DFT results

TiO(SeO4) (C2/c) | r2SCAN+rVV10 | volume per atom 12.8 Å³/atom
PtAlSi (F-43m) | DFT-PBEsol | volume per atom 16.2 Å³/atom
CaLuO(BO3) (P21/m) | DFT-r2SCAN | volume per atom 12.7 Å³/atom
Ti5Rh4Cd7 (P4/mmm) | DFT-r2SCAN | volume per atom 17.7 Å³/atom
MnScCrSe4 (P2/m) | DFT-r2SCAN | volume per atom 21.4 Å³/atom
ZnAsS3 (C2/m) | vdW-DF3-opt2 | volume per atom 20.7 Å³/atom
Ba2PbBrF5 (P4mm) | r2SCAN+rVV10 | volume per atom 20.0 Å³/atom
Sc3Mg (P6_3/mmc) | DFT-PBEsol | volume per atom 23.3 Å³/atom
Si2B3O4N3 (C2), no spin | DFT-r2SCAN | volume per atom 11.1 Å³/atom
LuB2C (Pbam) | r2SCAN+rVV10 | volume per atom 10.0 Å³/atom
Lu3ThSn2C2 (P3m1) | DFT-PBEsol | volume per atom 20.9 Å³/atom
NaGa2 (P6/mmm) | DFT-PBE | volume per atom 21.3 Å³/atom
WReRuAl (F-43m) | DFT-r2SCAN | volume per atom 14.4 Å³/atom
CaZn2 (Imma) | DFT-r2SCAN | volume per atom 20.6 Å³/atom
NaAg2SbCl6 (R-3) | r2SCAN+rVV10 | volume per atom 25.1 Å³/atom
LiPdAgSb (F-43m) | DFT-r2SCAN | volume per atom 17.1 Å³/atom
KY2CuS4 (Cmcm) | DFT-HSE06 | volume per atom 22.9 Å³/atom; vs experiment: volume = 22.50 Å³/atom (diffraction)
Ta2TeSe (R3m) | optB86b-vdW | volume per atom 22.6 Å³/atom
RbNaSe2 (P6_3/mmc) | r2SCAN+rVV10 | volume per atom 32.3 Å³/atom
Cs2PoSeS (Cc) | DFT-r2SCAN | volume per atom 38.5 Å³/atom
K2O (Pnma) | HSE06+D3 | volume per atom 18.4 Å³/atom; vs experiment: K2O (Fm-3m): volume = 22.22 Å³/atom (diffraction)
Li3AlCl6 (R3) | r2SCAN+rVV10 | volume per atom 23.7 Å³/atom
LiMg2Tl5 (P4/mmm) | DFT-r2SCAN | volume per atom 24.9 Å³/atom
RhIn2 (Fm-3m) | DFT-PBE | volume per atom 21.8 Å³/atom
TlRa2TaO6 (Fm-3m) | DFT-r2SCAN | volume per atom 15.4 Å³/atom
ScTe (Fm-3m) | DFT-r2SCAN | volume per atom 25.5 Å³/atom; vs experiment: ScTe (P63/mmc): volume = 24.71 Å³/atom (293 K, diffraction)
CsMg4Bi3 (P4/mmm) | DFT-PBE | volume per atom 34.7 Å³/atom
NaSn3As4 (R-3m) | DFT-r2SCAN | volume per atom 24.1 Å³/atom
Ru2Rh (Cmcm) | DFT-PBE | volume per atom 13.8 Å³/atom
ThGe3 (Cmcm) | r2SCAN+rVV10 | volume per atom 22.1 Å³/atom
Ca2PdSiI (R3m) | DFT-r2SCAN | volume per atom 26.4 Å³/atom
NaCaN (P4/nmm) | DFT-r2SCAN | volume per atom 14.9 Å³/atom